Simulation summary

With r²SCAN+D3(BJ)-ATM, we obtain for trigonal Hf<sub>2</sub>PtS<sub>5</sub>Se in #156 (+2% uniaxial strain along [1-100]) a volume of 22 Å³ per atom. Calculations on cubic Hf<sub>4</sub>O in #221 with rev-vdW-DF2 yield a volume of 18 Å³ per atom. Calculations on hexagonal Au<sub>2</sub>GaAlO<sub>4</sub> in #187 with vdW-DF-cx yield a volume of 12 Å³ per atom. Calculations on tetragonal CuAu<sub>2</sub>Zn in #123 with PBEsol yield a volume of 15 Å³ per atom. With LDA, we obtain for rhombohedral ZnHfO<sub>3</sub> in #161 a volume of 11 Å³ per atom. Calculations on MgTi2CSn in P4/mmm with HISS yield a volume of 15 Å³ per atom. With vdW-DF, we obtain for NiAlCu2 in I-4m2 a volume of 13 Å³ per atom. Measurements on unstrained SrCl2 (Fm-3m) find a volume of 28.30 Å³/atom (diffraction). Calculations on cubic strontium dichloride (-4.5% biaxial strain in the (001) plane) with PBEsol yield a volume of 26 Å³ per atom. With PBEsol, we obtain for tetragonal Ag<sub>2</sub>MnSnSe<sub>4</sub> in #121 a volume of 26 Å³ per atom. With HSE06, we obtain for orthorhombic Ga<sub>3</sub>AlAs<sub>2</sub>Sb<sub>2</sub> in #25 (-0.8% biaxial strain in the (100) plane) a volume of 26 Å³ per atom. With LDA, we obtain for GeSiCSn in Cc (at 10 GPa) a volume of 16 Å³ per atom. With PET-OMat-S (machine-learned potential), we obtain for orthorhombic Sr<sub>2</sub>IrPtIn<sub>4</sub> in #38 a volume of 25 Å³ per atom. With LDA, we obtain for tetragonal SnPbTi<sub>2</sub>O<sub>6</sub> in #107 (remark: doubtful: it relaxed to a cell whose proportions differ from the given one's by over 8%) a volume of 12 Å³ per atom. Calculations on rhombohedral Na<sub>3</sub>Ag<sub>3</sub>Sb<sub>2</sub> in #166 with rev-vdW-DF2 yield a volume of 26 Å³ per atom. With HSE06+D3, we obtain for orthorhombic Bi<sub>2</sub>S<sub>2</sub>BrCl in #25 a volume of 30 Å³ per atom. Calculations on monoclinic CuGeSiP<sub>3</sub> in #8 with PET-OMAD-S (machine-learned potential) yield a volume of 18 Å³ per atom.